Calculated properties

According to DFT (PBEsol), Fe2LuSrO5 (No. 123) has a bulk modulus K of 136 GPa. According to HSE06+D3, CS2 (No. 62) (at 0.5 GPa) has a computed smallest direct gap of 4.156 eV. At the r2SCAN meta-GGA level, NbTaInC (P-3m1) (on the lattice of NbVInC) shows an average nearest-neighbor distance ⟨dNN⟩ of 2.343 Å and an average of the 3 shortest interatomic distances from the Ta site of 2.152 Å. According to TM, Ti2Al2O7 (No. 15) (at 3 GPa) (remark: doubtful) has an orientationally averaged effective hole mass (harmonic average) of 2.914 m_0. According to HSE06 hybrid DFT, Sr2FeMoO6 (P4/mmm) (remark: doubtful) has a magnetic moment per atom of 0.40 Bohr magnetons per atom. Experiment gives Sr2FeMoO6 (tetragonal double perovskite, I4/m) a saturation moment per atom of 0.34 μB (ceramic, SQUID magnetometry). At the r2SCAN meta-GGA level, PbCoRuO6 (No. 149) shows a ΔEf of -1.14 eV/atom. At the DFT (PBEsol) level, Sc4YN5 (No. 166) (+2% uniaxial strain along [1-100]) shows a cell volume per atom of 11.9 Å3/atom. At the CHGNet 0.3.0 (machine-learned potential) level, Mn (No. 229) (at 10 GPa) shows a H − H(P63/mmc) of 38.31 meV atom⁻¹.